First-principles data

With LDA, we obtain for V2Ir3Sn (P4/mmm) a computed E_gap of 0.0 eV. Calculations on MoNbSi₂C₄ (P3m1) (at p = 4 GPa) with PBEsol+SOC yield a computed E_gap of 0.0 eV. With PBEsol, we obtain for silver(I) sulfide (Ag₂S) (P2₁2₁2₁) (cell parameters taken from Ag₂Se) a computed E_gap of 0.0 eV. In the lab, unstrained Ag2S (α, monoclinic) shows a band gap of 1.0 eV (298 K, approximate value). Calculations on intermetallic NiPd₄Al₅ (P4/mmm) with HSE06 yield a computed E_gap of 0.0 eV. With HSE06+D3(BJ), we obtain for ZnN₆ (zinc nitride) (P2₁/c) ((001) in-plane biaxial strain of +2%) a computed E_gap of 4.9 eV. With HSE12s, we obtain for molybdenum diselenide (MoSe₂) (R-3m) a computed E_gap of 0.0 eV. Measurements on MoSe2 (2H, P63/mmc) find a band gap of 1.08 eV (300 K, photocurrent spectroscopy). Calculations on Pt₃Se₄Te₂ (P3m1) ([11-20] axis strained by +1.6%, remaining dimensions unchanged) with r2SCAN+D3(BJ) yield a computed E_gap of 0.0 eV. Calculations on zirconium(IV) chloride (ZrCl₄) (I-42m) (at p = 4 GPa) with HISS yield a computed E_gap of 5.9 eV.